{"formula": "Ti5Ru", "sg": "Cmmm", "xc": "r2SCAN+SOC", "formation energy [eV per atom]": -0.28}
{"formula": "MoNb₂TiN₄", "sg": "Pmm2, #25", "xc": "r2SCAN", "density of states within about 0.2 eV of the Fermi level [states/eV per atom]": 0.177}
{"formula": "MgCa₄", "sg": "I4/m, #87", "xc": "HSE06", "calculated band gap [eV]": 0.00}
{"formula": "GaZnZr₄", "sg": "I422, #97", "xc": "PBEsol", "formation energy [eV per atom]": -0.35}
{"formula": "Cs2S", "sg": "Fm-3m", "xc": "HSE06", "calculated smallest direct gap [eV]": 3.475}
{"formula": "Cd₂SiS₄", "sg": "I4̄2m, #121", "case": "+2% uniaxial strain along [100]", "xc": "HSE06", "calculated smallest direct gap [eV]": 3.572}
{"formula": "WSrS₄", "sg": "I4₁/a, #88", "xc": "r2SCAN", "formation energy [eV per atom]": -1.18}
{"formula": "CuBa₄LiC₂O₁₀", "sg": "I4̄2m, #121", "case": "-0.75% uniaxial strain along [100]", "xc": "BLYP+D3", "calculated smallest direct gap [eV]": 1.593}
{"formula": "Ni₄Mo", "sg": "I4/m, #87", "xc": "r2SCAN", "resistivity from phonons at 300 K (in the basal plane) [μΩ cm]": 38.75, "resistivity from phonons at 300 K (along c) [μΩ cm]": 26.50, "electron-phonon coupling constant λ": 0.317, "electrons' mean free path at 300 K [nm]": 3.764, "experiment": "resistivity 48 μΩ cm (298 K)"}
{"formula": "RhAl5", "sg": "P4/mmm", "xc": "HSE06", "calculated band gap [eV]": 0.00}
{"formula": "Mo2Ir", "sg": "I4/mmm", "xc": "vdW-DF2", "density of states within about 0.2 eV of the Fermi level [states/eV per atom]": 0.655, "mean Fermi velocity [10⁵ m/s]": 5.033, "Drude plasma energy (mean over directions) [eV]": 5.852, "Drude plasma energy (in the basal plane) [eV]": 6.153, "Drude plasma energy (along c) [eV]": 5.198, "resistivity times mean free path, ρλ (mean over directions) [10⁻¹⁶ Ω m²]": 9.472}
{"formula": "ZnBeSTe", "sg": "R3m, #160", "case": "+1.6% uniaxial strain along [0001]", "xc": "PET-OMAD-S (machine-learned potential)", "volume [Å³ per atom]": 21.1}
{"formula": "α-tin monosulfide", "sg": "Pnma, #62", "case": "-1.2% biaxial strain in the (010) plane", "xc": "r2SCAN", "calculated band gap [eV]": 1.15, "experiment": "unstrained SnS (Pnma): band gap 1.01 eV (powder, diffuse reflectance spectroscopy)"}
{"formula": "Ca₂BN₂I", "sg": "R3̄m, #166", "xc": "MS-B86bl", "volume [Å³ per atom]": 21.1}
{"formula": "Nb₂InAlO₈", "sg": "P2, #3", "xc": "HISS", "volume [Å³ per atom]": 10.8}
{"formula": "Cu3Sn4", "sg": "C2/m", "case": "on the lattice of Au3Sn4", "xc": "HSE06", "lowest optical phonon at the zone centre (negative if imaginary) [cm⁻¹]": 39.01}
{"formula": "Nb₂Mg₂Se₇", "sg": "C2/m, #12", "xc": "r2SCAN", "hole mass (harmonic mean over directions) [m_e]": 0.477}
{"formula": "AuCsH₃", "sg": "I4/mmm, #139", "xc": "PBEsol", "bulk modulus [GPa]": 15}
{"formula": "RhLaGe", "sg": "P6̄m2, #187", "case": "on the lattice of LaNiGe", "xc": "HISS+SOC", "calculated band gap [eV]": 0.00}
{"formula": "ZnFe₂Y₃", "sg": "P4/mmm, #123", "xc": "LDA", "density of states within about 0.2 eV of the Fermi level [states/eV per atom]": 1.507, "spin polarisation near the Fermi level [%]": -53.29, "largest spin moment on one atom [μB]": 1.179}
{"formula": "Pt₂Ti₂GeC", "sg": "R3m, #160", "xc": "r2SCAN", "remark": "without LO-TO splitting", "highest zone-center phonon [cm⁻¹]": 348}
{"formula": "NiAu2", "sg": "I4/mmm", "xc": "PET-OMat-S (machine-learned potential)", "elastic constant C44 [GPa]": 54.33, "Poisson's ratio (Hill average)": 0.403, "longitudinal speed of sound in a polycrystal [km/s]": 3.437, "transverse speed of sound in a polycrystal [km/s]": 1.385, "elastic Debye temperature [K]": 187.4}
{"formula": "CrYF₆", "sg": "R3̄, #148", "case": "-1.5% biaxial strain in the (0001) plane", "xc": "r2SCAN", "remark": "without LO-TO splitting", "highest zone-center phonon [cm⁻¹]": 637}
{"formula": "Ta₂Mg₄O₉", "sg": "P6₃/m, #176", "xc": "HSE06", "calculated band gap [eV]": 5.96}
{"formula": "CsH₂I", "sg": "Pmmn, #59", "case": "+1.6% biaxial strain in the (001) plane", "xc": "LDA", "calculated smallest direct gap [eV]": 4.619}
{"formula": "Cu₂ScLaO₂Te₂", "sg": "P4mm, #99", "xc": "r2SCAN", "lowest optical phonon at the zone centre (negative if imaginary) [cm⁻¹]": 33.14}
{"formula": "Sr2NCl", "sg": "R-3m", "xc": "PET-OMat-S+D3(BJ) (machine-learned potential)", "mean lattice thermal conductivity at 300 K [W/(m K)]": 4.433, "lattice thermal conductivity across the c axis at 300 K [W/(m K)]": 5.314, "lattice thermal conductivity along the c axis at 300 K [W/(m K)]": 2.671, "mean lattice thermal conductivity at 300 K with a single isotope of each element [W/(m K)]": 4.517}
{"formula": "Zn₄CdS₃Se₂", "sg": "R3m, #160", "xc": "PBEsol+D3(BJ)", "volume [Å³ per atom]": 20.9}
{"formula": "ZnSrP", "sg": "C2/m, #12", "xc": "HSE06", "remark": "without LO-TO splitting", "highest zone-center phonon [cm⁻¹]": 256}
{"formula": "Al₄PtPd", "sg": "P4/mmm, #123", "xc": "r2SCAN", "calculated band gap [eV]": 0.00}
{"formula": "Pb2SSe", "sg": "C2/m", "case": "-2% biaxial strain in the (001) plane", "xc": "r2SCAN", "remark": "without LO-TO splitting", "highest zone-center phonon [cm⁻¹]": 214}
{"formula": "ZnMg₅TeS₂Se₃", "sg": "P1, #1", "xc": "LDA", "volume [Å³ per atom]": 24.9}